DFT results

trigonal ScLi₂RbAs₂ [P-3m1, trigonal] (same cell size and shape as RbLi₂ScSb₂) was studied in HSE03, where its computed minimum direct energy gap equals 1.360 eV. Within hybrid DFT (HSE06), orthorhombic BiLi₄K₂As [Pmm2, orthorhombic] is found to have a computed minimum direct energy gap of 0.831 eV. Cd2GeSiN4 [I-4] was studied in evGW0@r2SCAN, where its computed minimum direct energy gap equals 2.935 eV. Within hybrid DFT (HSE06), hexagonal lithium peroxide (ε_biax = +1.6% in the (0001) plane) is found to have a computed minimum direct energy gap of 4.307 eV. In experiments on unstrained LiO (P63/mmc), the optical gap is 3.0 eV (powder, 295 K, UV/Vis diffuse reflectance). monoclinic RbO₃Cl [P2₁/m, monoclinic] was studied in HLE16, where its computed minimum direct energy gap equals 6.423 eV. rhombohedral Sn₂AlFe₄V [R-3m, rhombohedral] was studied in hybrid DFT (HSE06), where its computed minimum direct energy gap equals 1.368 eV. Within PBE0, pyrite-type silicon dioxide (at 3 gigapascals) is found to have a computed minimum direct energy gap of 7.547 eV. Measurements on SiO2 (P42/mnm) at ambient pressure find an optical gap of 8.75 eV (single crystal, 290 K, optical absorption threshold). Within mBJ, CdI2-type silicon disulfide [P-3m1, trigonal] (+1% axial strain along [11-20] at fixed cross-section) is found to have a computed minimum direct energy gap of 2.818 eV. YSbV2O8 [I-4m2] was studied in DD-r2SCANH+SOC, where its computed minimum direct energy gap equals 3.965 eV. tetragonal Al₂GaN₃ [P4/nmm, tetragonal] (at 10 gigapascals) was studied in DFT (LDA), where its computed minimum direct energy gap equals 2.596 eV. In the lab, Al2GaN3 (alloy, P63mc) shows a band gap of 4.87 eV (film, optical transmittance and reflectance). Within DFT (PBEsol), zinc-blende ZnS [F-43m] (-1% uniaxial strain along [001]) is found to have a computed minimum direct energy gap of 2.070 eV. Experiment gives unstrained ZnS (β, F-43m) a band gap of 3.6 eV (0 K). Ag3TiF7 [R3m] was studied in hybrid DFT (HSE06), where its computed minimum direct energy gap equals 3.472 eV. Within r2SCAN+rVV10, monoclinic ZnCd₂MgSO₃ [Pm, monoclinic] is found to have a computed minimum direct energy gap of 0.882 eV. Within DFT (LDA), tetragonal Sr₂SeTe [P4/mmm, tetragonal] is found to have a computed minimum direct energy gap of 1.802 eV. orthorhombic Au₂RbSbSe₄ [I222, orthorhombic] (at 1.5 gigapascals) was studied in hybrid DFT (HSE06), where its computed minimum direct energy gap equals 1.423 eV. rhombohedral Al₆Si₅ [R-3c, rhombohedral] was studied in DFT (r2SCAN) (remark: doubtful: two programs disagree under PBEsol), where its computed minimum direct energy gap equals 1.030 eV.